Calculated properties

Q: What does DD-RSH-CAM with spin-orbit coupling give for Pd<sub>3</sub>P<sub>2</sub>S<sub>8</sub> (palladium thiophosphate) in P-3m1, trigonal (on the r2SCAN+rVV10 structure)?
A: The calculated energy gap is 3.21 eV.
Experimentally, Pd3P2S8 (P-3m1) has a band gap of 2.12 eV.

Task: estimate the DFT-LDA result for NdAlO3 in R-3c.
Answer: a 5.277 Å and unit-cell parameter c 12.741 Å
Measurements on NdAlO3 (R-3c) find a = 5.339, c = 12.996 Å (diffraction).

Q: What does DFT (PBE) give for Ir<sub>2</sub>S<sub>3</sub> (iridium(III) sulfide) in Pbcn, orthorhombic?
A: The a is 8.532 Å, the lattice parameter b is 6.060 Å and the unit-cell parameter c is 6.191 Å.

Task: estimate the HSEsol result for Mg4Nb2O9 in P-3c1.
Answer: calculated energy gap 5.39 eV

Q: What does DFT (PBEsol) give for Sr<sub>2</sub>ZnSn<sub>2</sub>OS<sub>6</sub> in P-42<sub>1</sub>m, tetragonal?
A: The formation energy per atom is -1.24 eV atom⁻¹.

Q: What does r2SCAN+D3 give for CeNi2Al3 in P6/mmm?
A: The a is 5.233 Å and the unit-cell parameter c is 4.005 Å.
As measured, it has a = 5.28, c = 4.04 Å (CaCu5 type superstructure).

Task: estimate the HSE06+D3 result for rock-salt chromium nitride in Fm-3m, cubic.
Answer: spin magnetic moment μ<sub>S</sub> on the chromium atom 2.40 μB
Measurements on CrN (Fm-3m) find an ordered moment of 2.4 μB (for Cr, in the orthorhombic phase below the Néel point, by neutron diffraction).

Task: estimate the OFR2 result for orthorhombic antimony trisulfide.
Answer: elastic stiffness c33 44.1 GPa, elastic stiffness c44 29.6 GPa and elastic stiffness c66 5.9 GPa